Al2Ga8As3PSb6 [#1] by PBE -> mixing enthalpy with respect to Cm Ga4AlAs2Sb3 and Cm Ga4AlP2Sb3 -1.391 meV per atom
InTaS2Se2 [P21/c] by PET-OMAD-S (machine-learned potential) (remark: without LO-TO splitting) -> ω_max(Γ) 341 cm-1
scandium indium nitride Sc7InN8 [#12], neutral scandium monovacancy (V_{Sc}) (site 4 of 4), relative to the pure elements, supercell of 32 atoms by vdW-DF-cx (remark: doubtful: it includes the strain energy of another functional's geometry) -> energy of formation 9.94 eV
gallium aluminum antimonide Ga4Al3Sb7 [#8], neutral antimony monovacancy (V_{Sb}) (site 2 of 7), relative to the pure elements, supercell of 42 atoms by LDA (remark: doubtful) -> energy of formation 3.08 eV
Ge3Si5 [#38] by PET-OMat-S (machine-learned potential) -> bulk modulus B_0 74 GPa
SiO2, (001) thin film, thickness ≈ 9 Å by PBE -> ionization energy 8.13 eV
CsSrBr3 [Pnma], (001) surface, 8.1 Å film by rSCAN -> electron affinity 1.92 eV
BiSbS2I2 [Pmc21], Sn substituting for Bi, 1 in 4 by PBE+D3(BJ) -> a 4.075 Å, unit cell dimension b 10.18 Å, c lattice constant 8.451 Å, average nearest-neighbor distance at the 3-coordinate dopant site 2.631 Å, relative change in mean atomic volume -0.385 %
zincblende GaSb, neutral gallium on the antimony site (Ga_{Sb}), periodic cell with 32 atoms by PBE -> mean radial shift ⟨Δr⟩ of the defect's first neighbours (negative if inward) -0.202 Å, maximum atomic displacement in the host lattice 0.202 Å
alpha-PbF2(010) slab, film thickness 9.6 Å by PET-OMAD-S (machine-learned potential) -> E_surf 0.36 J m⁻²
potassium sodium antimonide K5NaSb2 [#156] by rev-vdW-DF2 (remark: doubtful: it includes the strain energy of another functional's geometry) -> formation energy per atom -0.43 eV atom⁻¹
Mg3SSe2(11-20) slab [#156], film thickness 6.2 Å by r2SCAN -> ionization energy 6.14 eV
potassium manganese iron arsenide KMnFeAs2 [#67] by PBEsol -> a 5.169 Å, unit cell dimension b 14.31 Å, c lattice constant 5.176 Å, theoretical density 5.200 g/cm^3, mean nearest-neighbour (NN) spacing 2.548 Å, K–neighbour distance averaged over the 20 closest atoms 3.668 Å
palladium bismuth antimonide PdBiSb [#2], (001)-oriented surface, film thickness 19.0 Å by AM05 -> E_surf 0.45 J m⁻²
SnSSe [#12], 2D slab, layer count 3 by PBE+D3(BJ) -> computed electronic band gap 0.89 eV [measured: SnSSe (alloy, P-3m1): band gap 1.59 eV (nanostructure, diffuse reflectance)]
scandium tantalum indium carbide ScTaInC [#187], neutral tantalum monovacancy (V_{Ta}), relative to the pure elements, supercell of 32 atoms by MACE-MPA-0 (machine-learned potential) -> energy of formation 3.61 eV
2H-AlP(11-20) slab, film thickness 7.7 Å by LDA -> E_surf 1.05 J m⁻²
Ti-W compound TiW2 [#12], (110)-oriented surface, film thickness 7.8 Å by LDA -> work function φ 4.15 eV
GeSi5C5Sn [#156], neutral carbon monovacancy (V_{C}) (site 3 of 5), periodic cell with 36 atoms by PBEsol -> mean radial shift ⟨Δr⟩ of the defect's first neighbours (negative if inward) -0.134 Å, maximum atomic displacement in the host lattice 0.763 Å
In5P2As3(11-20) slab [#160], film thickness 8.6 Å by rVV10 -> electron affinity 4.31 eV
mercury zinc selenide HgZn5Se6 [#6], neutral selenium monovacancy (V_{Se}) (site 2 of 6), relative to the pure elements, supercell of 24 atoms by r2SCAN -> energy of formation 3.99 eV
aluminum boride AlB2 [#191], (11-20)-oriented surface, film thickness 7.5 Å by PET-OMat-S (machine-learned potential) -> E_surf 2.06 J m⁻²
Ti-W compound TiW [#11], (001)-oriented surface, film thickness 5.1 Å by EAM (force field) -> E_surf 1.61 J m⁻²
tetragonal ZnF2, neutral zinc monovacancy (V_{Zn}), 24-atom simulation cell, F-rich chemical potentials by SevenNet-l3i5 (machine-learned potential) -> energy of formation 1.04 eV